Computed values

HgAsP (R3m) by HSE (remark: doubtful: it relaxed to a cell whose proportions differ from the given one's by over 8%) -> enthalpy of formation 0.03 eV atom⁻¹
hydrogen hexacyanocobaltate(III) (CoC6N6H3) (P-31m) by DD-RSH-CAM -> computed lowest direct bandgap 9.686 eV
EuTaO4 (C2/c) by GAM -> magnetic moment 1.00 Bohr magnetons per atom
La2Se2HF (P-6m2) by BLYP -> C13 32.62 GPa, C33 104.2 GPa, C44 37.38 GPa, Poisson's ratio (Hill) 0.255, longitudinal sound speed in the polycrystalline material 4.510 km s⁻¹, transverse sound velocity vt of the polycrystalline aggregate 2.587 km s⁻¹
LaPd2GeSb (P4/nmm) by GGA-PBEsol -> density of electronic states g(E) within roughly 0.2 eV on either side of the Fermi level 0.413 states/eV per atom
CoCu6 (R-3m) by GGA-PBEsol -> volume per atom 11.2 Å^3/atom
Ti5Fe4Ir (P4/mmm) by r²SCAN+rVV10 (remark: doubtful) -> enthalpy of formation -0.40 eV atom⁻¹
SrCu2GeSb2 (P-3m1) by GGA-PBEsol -> enthalpy of formation -0.24 eV atom⁻¹
LaAlPAs (Cm) by r²SCAN -> electron effective mass m* 0.39 mₑ
NbFeIrNi (Pmmm), -1.5% biaxial strain in the (001) plane by GGA-PBEsol (remark: doubtful) -> spin-orbit-induced magnetic anisotropy energy (positive for an easy axis) 0.055 meV atom⁻¹, magnetocrystalline anisotropy energy density (positive for an easy axis) 0.686 MJ/m³
AgRu (R-3m) by HSE -> computed electronic band gap 0.00 eV
LiLu2NbO6 (P21/c), -0.8% biaxial strain in the (010) plane by HISS+SOC (remark: doubtful) -> hole conductivity effective mass (directional harmonic mean) 2.774 mₑ
SrFeN2 (Cmce), +2.25% biaxial strain in the (100) plane by PBEsol+DMFT -> computed electronic band gap 0.00 eV
In3GaAs3Sb (Cm) by PET-MAD-S 1.6+D3(BJ) (machine-learned potential) -> B0 54 GPa
Lu3ScSb4 (Pm-3m), -3% uniaxial strain along [111] by PET-OMAD-S+D3(BJ) (machine-learned potential) -> volume per atom 25.6 Å^3/atom
TiMn2Ga (Fm-3m), on the lattice of TiRu2Ga by r²SCAN (remark: doubtful) -> B0 91 GPa
Cu2Co3PtAl2 (Pmmm), on the lattice of Ir2Co3PtAl2 by PBEsol+DMFT -> computed electronic band gap 0.00 eV
ytterbium oxychloride (YbOCl) (R-3m), -3% uniaxial strain along [11-20] by LAK -> electron effective mass m* 1.20 mₑ
δ-Pd2Al3, +3.38% shear strain between [0001] and [11-20] by HSE -> computed electronic band gap 0.00 eV
Ga5Al3TeSe7 (P3m1) by HSE06+D3 -> a-axis length 3.793 Å, length of lattice vector c 33.30 Å, calculated density 4.442 g/cm³, mean distance to the closest neighbouring atom 2.468 Å, minimum first-shell distance around Se 2.454 Å, longest center-to-vertex distance in the Se coordination polyhedron 2.468 Å
mixed-valence perovskite CsAuBr3, -2.4% biaxial strain in the (001) plane, other dimensions held by revTPSS -> electron effective mass m* 0.11 mₑ
LaScO3 (P2/c) by TASK -> computed electronic band gap 4.70 eV [experiment: LaScO3 (Pnma): band gap 6.0 eV (onset of optical conductivity)]
La4AsTe7 (P-4m2) by SG4 -> volume per atom 29.4 Å^3/atom
SrV2Al9 (P6/mmm) by BEEF-vdW -> computed electronic band gap 0.00 eV